DFT results

* BiSO3F(110) in P21/m, 7.6-Å-thick slab: HSEsol+SOC calculated VBM–CBM gap 3.85 eV
* rock-salt TaC in Fm-3m, (001) surface, 6.7 Å film: r2SCAN+rVV10 calculated VBM–CBM gap 0.00 eV
* Hf2Ti2C3N in R-3m: r²SCAN calculated VBM–CBM gap 0.00 eV
* Ti2RuNiSb2 in I-42d, (110) surface, 4.2 Å film: r2SCAN+rVV10 calculated VBM–CBM gap 0.22 eV
* Mg2Sc3Cu in P4/mmm, (110) surface, 6.9 Å film: HSE06 calculated VBM–CBM gap 0.00 eV
* In6SeS in P2/m: r²SCAN calculated VBM–CBM gap 0.00 eV
* Hf2TiGa2(100) in P4/mbm, 6.9-Å-thick slab: HSE06 calculated VBM–CBM gap 0.00 eV
* Ca2Pd3Sb(10-10) in P63/mmc, 4.8-Å-thick slab: LDA calculated VBM–CBM gap 0.00 eV
* TaNbSn(100) in I4mm, 3.5-Å-thick slab: r2SCAN+SOC calculated VBM–CBM gap 0.00 eV
* Ca2ZnCdAsP in Pm: PBEsol+D3 calculated VBM–CBM gap 0.76 eV
* Y3CuZn2 in P4/mmm, (101) surface, 6.6 Å film: r2SCAN+D3(BJ)-ATM calculated VBM–CBM gap 0.00 eV
* HfZr3Nb, (010) film, about 14 Å thick (on the ordered crystal's own axes), with Ti for the outermost Zr: HSE06 calculated VBM–CBM gap 0.00 eV
* La2Ni2Ga in C2/c, (010) surface, 8.2 Å film: HSEsol calculated VBM–CBM gap 0.00 eV
* Nb6Ni7, (10-11) film, about 8 Å thick, with titanium in place of the outermost niobium: HSE06 calculated VBM–CBM gap 0.00 eV
* ordered W0.25Mo0.75C(100) in Pmn21, 7.2-Å-thick slab: HSE06 calculated VBM–CBM gap 0.00 eV
* molybdenum monoarsenide in P-6m2: PBEsol calculated VBM–CBM gap 0.00 eV
* 16H polytype of cadmium diiodide in P63mc, sheet, 3 ML: HSE06+D3 calculated VBM–CBM gap 3.37 eV [observed: bulk CdI2 (phase not stated): band gap 3.48 eV]
* cubic potassium metatantalate: PBE0 calculated VBM–CBM gap 4.25 eV [observed: band gap 3.5 eV (powder, diffuse reflectance)]
* Sc2ZrO(11-20) in P63/mmc, 7.9-Å-thick slab: r²SCAN calculated VBM–CBM gap 0.00 eV
* CsRbSe in P4/nmm: DSH calculated VBM–CBM gap 3.85 eV
* yttrium monosulphide, (001) film, about 11 Å thick, with gadolinium in place of the outermost yttrium: HSE06 calculated VBM–CBM gap 0.00 eV
* Ti3GaN in R-3m: PBEsol calculated VBM–CBM gap 0.00 eV
* Ba3EuTi4O10 in I4/mmm: HSEsol calculated VBM–CBM gap 0.00 eV
* Ta2NbO6(001) in P42/mnm, 13.0-Å-thick slab: r2SCAN+D3(BJ) calculated VBM–CBM gap 0.00 eV